Computed values

r2SCAN meta-GGA gives YSc2S3 (space group #164) (-3% uniaxial strain along [11-20]) a lattice parameter a of 3.753 angstrom, a c lattice constant of 9.354 angstrom, a volumetric mass density of 4.080 g cm⁻³, an average nearest-neighbor distance of 2.624 angstrom, a minimum distance from S to its nearest neighbors of 2.600 angstrom and a longest S–neighbour distance in the first coordination sphere of 2.743 angstrom.

r2SCAN meta-GGA predicts that B5N4As (space group #44) has a lattice parameter a of 2.731 angstrom, a lattice parameter b of 13.83 angstrom, a c lattice constant of 3.846 angstrom, a volumetric mass density of 4.231 g cm⁻³ and an average nearest-neighbor distance of 1.620 angstrom.

r2SCAN meta-GGA predicts that ordered BaMg0.75Zn0.25 (space group #123) has a lattice parameter a of 4.249 angstrom, a c lattice constant of 17.58 angstrom, a volumetric mass density of 3.597 g cm⁻³, an average nearest-neighbor distance of 3.691 angstrom, a minimum distance from Zn to its nearest neighbors of 3.579 angstrom and a longest Zn–neighbour distance in the first coordination sphere of 3.579 angstrom.

HSE06+D3 predicts that Sr2SnI6 (space group #166) (at 1 GPa) has a lattice parameter a of 4.625 angstrom, a c lattice constant of 61.42 angstrom, a volumetric mass density of 4.621 g cm⁻³, an average nearest-neighbor distance of 3.224 angstrom, a minimum distance from I to its nearest neighbors of 3.188 angstrom and a longest I–neighbour distance in the first coordination sphere of 3.243 angstrom.

r2SCAN+D3(BJ) predicts that C6H14AgN4O12 (space group #2) (+1% biaxial strain in the (001) plane) has a lattice parameter a of 5.282 angstrom, a lattice parameter b of 6.818 angstrom, a c lattice constant of 10.21 angstrom, a volumetric mass density of 2.164 g cm⁻³, an average nearest-neighbor distance of 1.119 angstrom and a minimum distance from Ag to its nearest neighbors of 2.155 angstrom.

DFT (PBEsol) gives MnWP2 (space group #194) a lattice parameter a of 3.207 angstrom, a c lattice constant of 11.82 angstrom, a volumetric mass density of 9.486 g cm⁻³ and an average nearest-neighbor distance of 2.333 angstrom.

r2SCAN meta-GGA predicts that TaNb2VO10 (space group Cm) (at 4 GPa) has a lattice parameter a of 7.522 angstrom, a lattice parameter b of 7.426 angstrom, a c lattice constant of 6.886 angstrom, a volumetric mass density of 5.403 g cm⁻³, an average nearest-neighbor distance of 1.850 angstrom and a minimum distance from Nb to its nearest neighbors of 1.874 angstrom.

DFT (PBEsol) predicts that CmS2 (space group #11) (+0.8% uniaxial strain along [001]) has a lattice parameter a of 3.852 angstrom, a lattice parameter b of 3.841 angstrom, a c lattice constant of 7.968 angstrom, a volumetric mass density of 8.767 g cm⁻³, an average nearest-neighbor distance of 2.784 angstrom and a shortest Cm–neighbor distance in the first coordination shell of 2.817 angstrom.

HSE06+D3 gives CSe2 (space group P42/mnm) (at 1 GPa) a lattice parameter a of 5.377 angstrom, a c lattice constant of 6.050 angstrom, a volumetric mass density of 3.226 g cm⁻³, an average nearest-neighbor distance of 1.683 angstrom, a minimum distance from Se to its nearest neighbors of 1.683 angstrom and a longest Se–neighbour distance in the first coordination sphere of 1.683 angstrom.

r2SCAN meta-GGA predicts that BaCoGa6 (space group #123) (at 10 GPa) has a lattice parameter a of 4.152 angstrom, a c lattice constant of 7.965 angstrom, a volumetric mass density of 7.433 g cm⁻³, an average nearest-neighbor distance of 2.533 angstrom, a minimum distance from Co to its nearest neighbors of 2.428 angstrom and a longest Co–neighbour distance in the first coordination sphere of 2.428 angstrom.

r2SCAN meta-GGA predicts that Zr2S3 (space group #12) has a lattice parameter a of 6.289 angstrom, a lattice parameter b of 10.89 angstrom, a c lattice constant of 6.343 angstrom, a volumetric mass density of 4.512 g cm⁻³, an average nearest-neighbor distance of 2.542 angstrom and a β (conventional cell) of 109.3 degrees. As measured, Zr2S3 (phase not stated) has a density of 4.29 g/cm³.

r2SCAN+D3(BJ) gives ScAgP2Se6 (space group #163) a lattice parameter a of 6.459 angstrom, a c lattice constant of 13.37 angstrom, a volumetric mass density of 4.733 g cm⁻³ and an average nearest-neighbor distance of 2.311 angstrom. In the lab, it shows a = 6.463, c = 13.349 Å (298 K, powder X-ray diffraction).

r2SCAN meta-GGA gives InGa3PBi3 (space group #25) a lattice parameter a of 4.362 angstrom, a lattice parameter b of 8.882 angstrom, a c lattice constant of 6.207 angstrom, a volumetric mass density of 6.779 g cm⁻³ and an average nearest-neighbor distance of 2.608 angstrom.

r2SCAN meta-GGA predicts that NaLi5O6 (space group R32) has a lattice parameter a of 5.619 angstrom, a c lattice constant of 11.90 angstrom, a volumetric mass density of 2.354 g cm⁻³ and an average nearest-neighbor distance of 1.783 angstrom.

r2SCAN meta-GGA gives ordered SrTe0.75S0.25 (space group #221) a lattice parameter a of 6.572 angstrom, a volumetric mass density of 4.477 g cm⁻³ and an average nearest-neighbor distance of 3.286 angstrom.

r2SCAN meta-GGA gives Ba2NiAg3Si2 (space group #156) (at 6 GPa) a lattice parameter a of 4.298 angstrom, a c lattice constant of 10.93 angstrom, a volumetric mass density of 6.774 g cm⁻³, an average nearest-neighbor distance of 2.671 angstrom, a minimum distance from Ag to its nearest neighbors of 2.547 angstrom and a longest Ag–neighbour distance in the first coordination sphere of 2.753 angstrom.